Simulation summary

According to r2SCAN, RbNi4Sb12 (Im-3) has a volume of 23.6 A^3/atom.

According to r2SCAN, tetragonal Zn₂SiSe₄ (I4̄) has a formation energy per atom of -0.69 eV/atom.

At the r²SCAN+U level, rhombohedral lithium chromium oxide Li₃Cr₄O₈ (R3̄m) shows a volume of 9.3 A^3/atom.

At the r2SCAN level, the (001) monoclinic lithium silver gallium fluoride LiAgGaF₅ surface (C2/c) shows a surface energy σ of 0.55 J/m^2.

At the r2SCAN level, cubic titanium zinc oxide Ti₃ZnO (Pm3̄m) shows a highest magnetic moment on any atom of 0.38 μB, a magnetization of 0.00 T, an abs(P(E_F)) of 0.00 % and an energy gain of the FM state over the most stable alternative spin configuration of -9 meV per magnetic atom.

According to r²SCAN+U, CaMn2SnO6 (R3) has a formation energy per atom of -2.23 eV/atom.

According to r2SCAN, the (111̄) monoclinic SrLaNiRuO₆ surface (Pc) (remark: may be polar) has a surface energy σ of 1.48 J/m^2.

At the r2SCAN level, tetragonal yttrium iron germanide YFe₂Ge₂ (I4/mmm) shows a shear modulus of 58 GPa and a Young's modulus of elasticity of 149 GPa.

At the r2SCAN level, monoclinic Ag₂Al₂Te₃Se (C2) shows a shear modulus of 18 GPa and a Young's modulus of elasticity of 47 GPa.

At the PBEsol level, orthorhombic CrO(PO₄) (Pnma) shows a magnetization μ_0M (PBEsol) of 0.00 T.

According to PBEsol, YCo4B (P6/mmm) has a volume of 11.8 A^3/atom. Experimentally, it has a volume of 12.54 Å³/atom (diffraction).

According to r2SCAN, the (111) orthorhombic hafnium tantalum boride HfTaB₂ surface (Amm2) has a surface energy σ of 3.07 J/m^2.

At the r2SCAN level, Heusler Co₂FeGe shows a volume of 11.6 A^3/atom.

At the HSE06 level, H-lanthanum orthoborate shows a modulus of elasticity (HSE06) of 117 GPa, a shear modulus of 44.2 GPa and a volumetric elastic modulus of 110 GPa.

At the r2SCAN level, orthorhombic iron zinc germanide Fe₁₄ZnGe (Cmmm) shows a mass density of 7.99 g/cm³, a decomposition energy (negative if stable) of 23 meV atom⁻¹, an E_coh of 4.43 eV/atom and a density of states at the Fermi level of 0.47 per eV per atom.

According to r2SCAN, trigonal BaCa₂MgSi₂O₈ (P3̄) has a shear modulus of 66 GPa and a Young's modulus of elasticity of 166 GPa.